Calculated properties

tetragonal GeO2, at 4 GPa by DFT-PBE => me* 0.22 m_0
Ag2BaS2 (#139) by DFT-PBEsol => me* 0.18 m_0
Al2BeC2 (#164) by DFT-PBEsol => me* 0.38 m_0
zinc-blende InP (#216) by DFT-PBEsol => me* 0.04 m_0; vs observed: electron mass 0.075 m_e (zincblende, 298 K)
InI (#63), at 3 GPa by DFT-PBEsol => me* 0.14 m_0
zinc-blende CdTe, (110)-plane biaxial strain: -1.5% by r²SCAN+D4 => me* 0.09 m_0; vs observed: unstrained CdTe (F-43m): electron mass 0.096 m_e
AlInP2 (#115), ε_biax = +2.4% in the (100) plane, all other strains zero by DFT-PBE => me* 0.13 m_0
HgNa2I4 (#111) by DFT-r2SCAN => me* 0.48 m_0
rutile SnO2 (P42/mnm), +0.75% biaxial strain in the (001) plane by TPSS => me* 0.18 m_0; vs observed: unstrained SnO2 (P42/mnm): electron mass 0.3 m_e (density-of-states)
Ruddlesden-Popper Ba2SnO4 (I4/mmm) by optB88-vdW => me* 0.37 m_0
ScBO3 (#167), same cell size and shape as LuBO3 by DFT-r2SCAN => me* 1.80 m_0
SnMgN2 (#166) by DFT-PBEsol => me* 0.17 m_0
ZnSiN2 (#156) by PBE+D3(BJ) => me* 0.26 m_0
InBN2 (#115) by DFT (LDA) => me* 0.18 m_0
zinc-blende BP, ε_biax = +2.4% in the (001) plane, all other strains zero by WC => me* 0.30 m_0; vs observed: unstrained BP (zincblende, F-43m): electron mass 0.67 m_e (300 K)
AlBN2 (#160), (0001)-plane biaxial strain: -1.5% by MS2 => me* 0.41 m_0